First-principles data

Q: What does r2SCAN give for CoAg5 (Cmmm) (remark: not the ground state)?
A: The lowest optical phonon at the zone centre (negative if imaginary) is 80.90 cm⁻¹.

Task: estimate the r2SCAN result for Au (R-3m).
Answer: resistivity times mean free path, ρλ (in the basal plane) 8.306 10⁻¹⁶ Ω m² and resistivity times mean free path, ρλ (along c) 9.132 10⁻¹⁶ Ω m²

Q: What does PBEsol give for CsRb3K2Tl2Te4 (Pm)?
A: The bulk modulus is 12 GPa.

Task: estimate the HSE06 result for Ag2ZnSiO4 (I-4).
Answer: volume 13.1 Å³ per atom
Experimentally, Ag2ZnSiO4 (Pc) has a volume of 12.98 Å³/atom (diffraction).

Task: estimate the AM05 result for Zr2GaBi3 (P-4m2).
Answer: calculated band gap 0.00 eV

Task: estimate the r2SCAN result for Ti3CuAl2 (P3m1).
Answer: lowest optical phonon at the zone centre (negative if imaginary) 72.49 cm⁻¹

Q: What does AK13 give for zinc-blende ZnS (F-43m) (+4.5% shear strain between [110] and [001])?
A: The mean electronic relative permittivity is 4.809 and the long-wavelength refractive index (mean over directions) is 2.193.
Experimentally, unstrained ZnS (F-43m) has a refractive index of 2.34 (at 671 nm). Experimentally, unstrained ZnS (zincblende, F-43m) has an electronic permittivity of 5.07.

Q: What does r2SCAN give for ordered Sn0.125Ge0.125Si0.75 (Pm)?
A: The mean distance from Sn to its 4 nearest neighbours is 2.551 Å and the mean distance from Ge to its 4 nearest neighbours is 2.452 Å.